Calculations on an atomically thin sheet of VSeTe (+2% uniaxial strain along a shortest lattice vector) with DFT-PBEsol (remark: doubtful: the gap is so narrow that the bands may be inverted) yield an average electron effective mass of 0.48 mₑ.

Calculations on orthorhombic W2GeSi3 [Amm2, No. 38] (-0.8% biaxial strain in the (001) plane) with PW91 yield a density of states within about 0.2 eV of the Fermi energy of 0.131 states/eV per atom.

Measurements on InAu (phase not stated) find a formation enthalpy of -10.8 kcal/mol, or -0.234 eV/atom (298.15 K). With DFT-PBE, we obtain for cubic InAu [Pm-3m, No. 221] (remark: doubtful: it includes the strain energy of another functional's geometry) a formation energy of -0.09 eV/atom.

With DFT (r2SCAN), we obtain for orthorhombic Sn2GeSi2 [Imm2, No. 44] (-1.2% uniaxial strain along [100]) a density of states within about 0.2 eV of the Fermi energy of 0.047 states/eV per atom, a strain energy of 1.280 meV per atom and a uniaxial stress (+ tensile, − compressive) of -1.236 GPa.

Calculations on Cs2SeBr6 [Fm-3m] (-2.4% uniaxial strain along [111]) with PBE+D3 yield a computed minimum vertical band gap of 1.856 eV.

With PBE+U, we obtain for triclinic Mn4ErBaO7 [P1, No. 1] a cell length a of 6.401 Å, a lattice parameter b of 6.421 Å and a c lattice constant of 6.430 Å.

When PbSnO3 (Fd-3m) is measured, the band gap is 2.8 eV (powder, UV-vis diffuse reflectance). Calculations on cubic perovskite PbSnO3 [Pm-3m] with PBE0@PBE yield a computed minimum vertical band gap of 4.476 eV.

Calculations on tetragonal HfAl2SrO6 [P4/mmm, No. 123] with revTPSS yield an average electron effective mass of 0.54 mₑ.

Calculations on tetragonal Mo4VSi10 [I4/mmm, No. 139] (+1.6% uniaxial strain along [001], other dimensions held) with DFT-PBEsol yield a density of states within about 0.4 eV of the Fermi energy of 0.210 states/eV per atom, a strain energy of 4.871 meV per atom and a uniaxial stress (+ tensile, − compressive) of 7.408 GPa.

Calculations on monoclinic AlGa2In3P6 [Cm, No. 8] (+1% uniaxial strain along [100]) with DFT (r2SCAN) yield an average electron effective mass of 0.13 mₑ.

With rVV10, we obtain for hexagonal WMoTe4 [P-6m2, No. 187] a VRH shear modulus G of 27.80 GPa, an isotropic Young's modulus in the Voigt–Reuss–Hill (VRH) scheme of 67.86 GPa, a single-crystal elastic constant C11 of 117.4 GPa, a single-crystal elastic constant C12 of 28.57 GPa and a single-crystal elastic constant C13 of 14.23 GPa.

Calculations on tetragonal lithium manganese arsenate [I-4, No. 82] (+1.6% uniaxial strain along [001]) with PET-OMat-S (machine-learned potential) yield a volume per atom of 14.3 Å3/atom.

Calculations on niccolite (nickel arsenide) (at 10 GPa) with DFT-PBEsol yield a volumetric strain of -5.562 %.

With DFT-PBE, we obtain for TaTiCo6Al4 [Pmm2] (-1.5% biaxial strain in the (001) plane, other dimensions held) a magnetic moment per atom of 0.25 μB per atom.

Calculations on Mn2CuAuIn8 [P422] with revTPSS (remark: doubtful: it includes the strain energy of another functional's geometry) yield a formation energy of -0.01 eV/atom.

Calculations on tetragonal IrRuCr6N2 [P4/mmm, No. 123] (+3% biaxial strain in the (001) plane) with DFT (r2SCAN) yield a computed Eg of 0.00 eV.

With DFT-PBEsol, we obtain for beta-Li2SO4 [P21/c] (-2.25% uniaxial strain along [010], other dimensions held) (remark: doubtful) a directionally averaged hole effective mass (harmonic mean) of 5.594 mₑ.

With MACE-MPA-0 (machine-learned potential), we obtain for Sn2S3Se [P3m1] (remark: doubtful: it includes the strain energy of another functional's geometry) a formation energy of -0.36 eV/atom.

With DFT-PBEsol, we obtain for tetragonal ZnPtCd2 [P4/mmm, No. 123] a cell length a of 3.485 Å, a c lattice constant of 5.669 Å, a density of 11.70 g/cm3, an average nearest-neighbor distance of 2.823 Å, a d_min(Pt–first shell) of 2.835 Å and a first-shell Pt bond distance (max.) of 2.837 Å.

With RPBE, we obtain for trigonal TaSiC2 [P3m1, No. 156] (P3m1 order with 12% unlike pairs) (remark: doubtful: it includes the strain energy of another functional's geometry) a configurational energy (P63mc ordering taken as zero) of -131.1 meV per atom.

Calculations on trigonal magnesium germanium nitride [P3m1, No. 156] (+1.6% uniaxial strain along [0001]) with WC (remark: doubtful: it includes the strain energy of another functional's geometry) yield a strain energy of 4.777 meV per atom.

With PET-OMat-S (machine-learned potential), we obtain for trigonal AlInAs2 [P3m1, No. 156] a VRH shear modulus G of 30.59 GPa, an isotropic Young's modulus in the Voigt–Reuss–Hill (VRH) scheme of 77.46 GPa, a single-crystal elastic constant C11 of 98.04 GPa, a single-crystal elastic constant C12 of 38.46 GPa, a single-crystal elastic constant C13 of 27.33 GPa and a single-crystal elastic constant C33 of 114.6 GPa.

With rSCAN, we obtain for monoclinic HfAl2Ba3O8 [Cm, No. 8] (remark: doubtful: it includes the strain energy of another functional's geometry) a formation energy of -3.15 eV/atom.

In experiments on CuInTe2 (chalcopyrite, I-42d), the band gap is 0.95 eV (298 K). With B3PW91, we obtain for CuAu-type copper indium telluride a computed Eg of 0.70 eV.

Calculations on cubic AlInO3 [Pm-3m, No. 221] with DFT (LDA) (remark: doubtful: it includes the strain energy of another functional's geometry) yield a formation energy of -2.14 eV/atom.

Calculations on rhombohedral ScYB2O6 [R-3, No. 148] with DFT (LDA) yield an average electron effective mass of 1.46 mₑ.

Measurements on MoSeS (Janus 1H monolayer, P3m1) find an optical gap of 1.75 eV (monolayer, 77 K, photoluminescence). With LDA (VWN), we obtain for trigonal molybdenum sulfide selenide [P-3m1, No. 164] a computed Eg of 0.57 eV.

Calculations on trigonal Cu3VTi2 [P3m1, No. 156] with DFT (r2SCAN) yield a density of states within about 0.2 eV of the Fermi energy of 0.951 states/eV per atom.

When unstrained AgInSe2 (I-42d) is measured, the volume is 27.27 Å³/atom (diffraction). With DFT-PBEsol, we obtain for tetragonal silver indium selenide [P4/nmm, No. 129] (-3% biaxial strain in the (001) plane) a volume per atom of 22.3 Å3/atom.

With DFT (r2SCAN), we obtain for Ag2CuAl [P3m1] (at 5 GPa) a volume per atom of 14.8 Å3/atom.

Calculations on tetragonal Sc2HgS4 [P-42m, No. 111] with DFT-PBE yield a directionally averaged hole effective mass (harmonic mean) of 1.531 mₑ, a VRH shear modulus G of 10.32 GPa, an isotropic Young's modulus in the Voigt–Reuss–Hill (VRH) scheme of 27.44 GPa, a single-crystal elastic constant C11 of 37.92 GPa and a single-crystal elastic constant C12 of 26.64 GPa.

With DFT-PBE, we obtain for orthorhombic PdNi2TaTi2Ge3 [Amm2, No. 38] (+0.75% biaxial strain in the (001) plane) (remark: doubtful: the average over energy may be far from the value at the Fermi level itself, and can even change the other way) a density of states within about 0.2 eV of the Fermi energy of 0.532 states/eV per atom.